When half-Heusler NiYSb is calculated with PET-OMat-S (machine-learned potential), the average volume per atom is 21 A^3/atom. Measurements on it find a volume of 20.96 Å³/atom (diffraction).

When CaRh3Ga2 (P6/mmm) is calculated with DFT (r2SCAN), the formation energy from the elements is -0.7 eV atom⁻¹.

We ran DFT (PBEsol) on rhombohedral Sn$_{5}$Ge$_{2}$Si$_{3}$ (R3m) (P = 2 GPa) and found that its dilatation ΔV/V is -3.476 %.

We ran DFT (PBEsol) on rhombohedral Cd$_{2}$InBiO$_{6}$ (cadmium indium bismuth oxide) (R3) and found that its lowest q = 0 optical phonon frequency ν$_{opt}$ (minus sign if imaginary) is 93.00 cm-1.

We ran vdW-DF2 on CdZnHg2STe3 (Amm2) (-2.4% biaxial strain in the (001) plane) (remark: without LO-TO splitting) and found that its top zone-centre optical mode is 201 cm-1.

We ran PET-OMat-S (machine-learned potential) on monoclinic Ag$_{2}$YBiTe$_{4}$ (silver yttrium bismuth telluride) (P2/m) and found that its formation energy from the elements is -0.5 eV atom⁻¹.

When trigonal SnSi$_{5}$C$_{6}$ (P3m1) (-2.4% (0001) biaxial strain) is calculated with hybrid DFT (HSE06), the calculated band gap is 1.3 eV.

When tetragonal BaFeRhP$_{2}$ (barium iron rhodium phosphide) (I$\bar{4}$m2) (-0.5% axial strain in the [001] direction) is calculated with hybrid DFT (HSE06) (remark: without LO-TO splitting), the top zone-centre optical mode is 413 cm-1.

We ran WC on orthorhombic ZnHgMg$_{2}$Te$_{2}$S$_{2}$ (Fmm2) and found that its calculated band gap is 0.9 eV.

When orthorhombic MgTa$_{2}$O$_{6}$ (magnesium tantalum oxide) (Imm2) is calculated with hybrid DFT (HSE06), the formation energy from the elements is -2.9 eV atom⁻¹.

We ran DFT (PBEsol) on tetragonal AuB (gold boride) (P4/nmm) (at the lattice parameters of IrB) (remark: doubtful) and found that its Fermi-surface average of v$_{F}$ is 6.104 10⁵ m/s.

When hexagonal Hf$_{3}$ZrC$_{4}$ (hafnium zirconium carbide) (P$\bar{6}$m2) is calculated with DFT (r2SCAN), the mean density of states in a window of roughly ±0.2 eV centred on E$_{F}$ is 0.148 states/eV per atom.

We ran vdW-DF-cx on WAlO4 (Cmmm) and found that its formation energy from the elements is -2.6 eV atom⁻¹.

We ran DFT (r2SCAN) on cubic intermetallic IrIn$_{2}$ (Fm$\bar{3}$m) and found that its a-axis length is 6.360 angstrom, its mass density is 10.89 g/cm^3 and its mean nearest-neighbour distance is 2.754 angstrom.

When tetragonal intermetallic Zr$_{4}$TiGa (P4/mmm) is calculated with hybrid DFT (HSE06), the average volume per atom is 21 A^3/atom.

When hexagonal intermetallic MgScCu (P$\bar{6}$2m) is calculated with vdW-DF3-opt1, the average volume per atom is 18 A^3/atom.